DFT results

Crystal & Space group & System & Theory & Result & measured \\
\hline
Ge2 K1 Na1 O5 & P2$_{1}$/c, #14 & (001) face & r2SCAN & surface energy per unit area 0.32 J m⁻² & - \\
Zr$_{2}$AlC MAX phase & - & - & r2SCAN & magnetic moment per atom 0.00 μB per atom & - \\
Ba1 Bi6 O20 P4 & P$\bar{1}$, #2 & - & HSE06 & mean atomic volume 14.3 Å³/atom & volume 13.81 Å³/atom (293 K, diffraction) \\
Mo3S4 & R-3 & - & r2SCAN & compression modulus 70 GPa & - \\
B1 C16 Ga15 Ti1 V47 & P1, #1 & (101) face & r2SCAN & surface energy per unit area 2.27 J m⁻² & - \\
Cd1 N29 Pm29 S1 & P4/m, #83 & - & r2SCAN & mean atomic volume 16.7 Å³/atom & - \\
O4 Sn1 W1 & Pnna, #52 & - & HSE06 & mean atomic volume 13.9 Å³/atom & volume 13.65 Å³/atom (diffraction) \\
Ge1 Sn1 Te2 & Pm, #6 & - & r²SCAN+rVV10 & E$_{f}$ -0.14 eV/atom & - \\
CsBe2ScAl6V2O18 & R-3m & - & r2SCAN & particle elongation (Gibbs–Wulff construction) 1; Wulff shape flatness 3.62; percentage area of the main crystallographic form in the equilibrium habit 63 %; Wulff-averaged surface energy 0.40 J m⁻²; ΔE$_{f}$ (5 nm particle) -2.974 eV/atom; sphericity of the equilibrium crystal shape 0.66 & - \\
MgTe & Pm-3n & - & r2SCAN & mean atomic volume 41.9 Å³/atom & MgTe (P63mc): volume 32.42 Å³/atom (diffraction) \\
Li2BaGeS4 & I-42m & - & PBE0 & calculated band-gap energy 3.96 eV & band gap 3.66 eV (powder) \\
Ti2Ta5W2Hg2B16 & R-3m & - & r2SCAN & E$_{f}$ -0.63 eV/atom & - \\
Cl3 Rb1 Sn1 & Pnma, #62 & - & PBEsol & calculated band-gap energy 1.23 eV & - \\
Al2 Sr1 Te4 & I422, #97 & - & the study of doping limits (r²SCAN+rVV10, against HSE06's band edges) & E$_{F}$ − E$_{V}$ at the p-type doping limit 0.31 eV; n-type dopability limit below the conduction-band minimum (CBM) 0.19 eV & - \\
Li1 Ru1 Sb1 Zn1 & F$\bar{4}$3m, #216 & - & r²SCAN+rVV10 & magnetic moment per atom 0.00 μB per atom & - \\
Cu2 In6 Ni1 & P$\bar{3}$m1, #164 & - & r2SCAN & E$_{f}$ -0.12 eV/atom & - \\
B5 Ir24 Y8 & Pm$\bar{3}$m, #221 & - & r2SCAN & magnetic moment per atom 0.00 μB per atom & - \\
Au4 C3 Ta5 & P$\bar{3}$m1, #164 & (0001) face & r2SCAN & r2SCAN molecular adsorption energy of H$_{2}$O -0.29 eV & - \\
Ag1 Ni1 O4 V1 & R$\bar{3}$, #148 & - & HSE06 & calculated minimum direct band gap 3.67 eV & - \\
Al2 Cu7 O10 & P$\bar{1}$, #2 & - & r²SCAN+U+rVV10 & magnetic moment per atom 0.00 μB per atom & - \\
Se1 Te1 W1 & P6$_{3}$mc, #186 & - & r²SCAN+rVV10 & compression modulus 47 GPa & - \\
Li3B13N14 & Pm & (001) surface & r²SCAN+rVV10 & surface energy per unit area 0.36 J m⁻² & - \\
C8 Os1 W7 & P$\bar{6}$m2, #187 & - & r2SCAN & E$_{f}$ -0.09 eV/atom & - \\
Be3 Cu2 Ni1 & P$\bar{3}$m1, #164 & (10$\bar{1}$0) face, no spin & r2SCAN & surface energy per unit area 2.22 J m⁻² & - \\